## Sn4CdTe5 (space group I4)
PET-OMAD-S (machine-learned potential) results
compression modulus: 42 GPa

## HP3-S2Si
PBEsol results
volume per atom: 21.7 Å³ per atom
observed: volume 21.34 Å³/atom (diffraction)